Simulation summary

When monoclinic ordered NiGe0.25Si0.75 (space group Pm, No. 6) is calculated with PET-OMat-S (machine-learned potential) (remark: without LO-TO splitting), the highest-frequency Γ mode without LO–TO splitting is 392 cm⁻¹.
We ran MACE-MPA-0 (machine-learned potential) on ZrHf4N5 (space group R-3m) (remark: without LO-TO splitting) and found that its highest-frequency Γ mode without LO–TO splitting is 460 cm⁻¹.
We ran SevenNet-l3i5 (machine-learned potential) on orthorhombic ordered Ba0.5Sr0.5ZrO3 (space group Amm2, No. 38) (remark: without LO-TO splitting) and found that its highest-frequency Γ mode without LO–TO splitting is 723 cm⁻¹.
In the lab, BaZrO3 (Pm-3m) shows a highest zone-centre phonon of 516 cm⁻¹ (cubic perovskite, single crystal, infrared reflectivity with Kramers-Kronig analysis). We ran GGA-PBE on cubic BaZrO3 (space group Pm-3m) (remark: without LO-TO splitting) and found that its highest-frequency Γ mode without LO–TO splitting is 469 cm⁻¹.
When trigonal RuCo8Ni (space group P3m1, No. 156) is calculated with PET-OMat-S (machine-learned potential) (remark: without LO-TO splitting), the highest-frequency Γ mode without LO–TO splitting is 279 cm⁻¹.
When AlPb2TaO6 (space group Pmm2) is calculated with GGA-PBEsol (remark: without LO-TO splitting), the highest-frequency Γ mode without LO–TO splitting is 731 cm⁻¹.
We ran SevenNet-l3i5 (machine-learned potential) on PdNi (space group P-3m1) (remark: without LO-TO splitting) and found that its highest-frequency Γ mode without LO–TO splitting is 291 cm⁻¹.
When orthorhombic MgGa2GeN4 (space group Pmm2, No. 25) (biaxial ε∥ = +2%, (001) plane) is calculated with PET-MAD-S 1.6 (machine-learned potential) (remark: without LO-TO splitting), the highest-frequency Γ mode without LO–TO splitting is 760 cm⁻¹.
When hexagonal InGaO3 (uniaxial [0001] strain of -1.5%) is calculated with GGA-PBEsol (remark: without LO-TO splitting), the highest-frequency Γ mode without LO–TO splitting is 667 cm⁻¹.
We ran SevenNet-0 (machine-learned potential) on Mg2Hg2SeTe3 (space group Pm) (remark: without LO-TO splitting) and found that its highest-frequency Γ mode without LO–TO splitting is 255 cm⁻¹.
We ran GGA-PBE on tetragonal SrCu2O2 (space group I41/amd, No. 141) (biaxial ε∥ = -1.6%, (001) plane) (remark: without LO-TO splitting) and found that its highest-frequency Γ mode without LO–TO splitting is 580 cm⁻¹.
When Yb2SnTiO6 (space group P4/mmm) is calculated with MACE-MPA-0 (machine-learned potential) (remark: without LO-TO splitting), the highest-frequency Γ mode without LO–TO splitting is 794 cm⁻¹.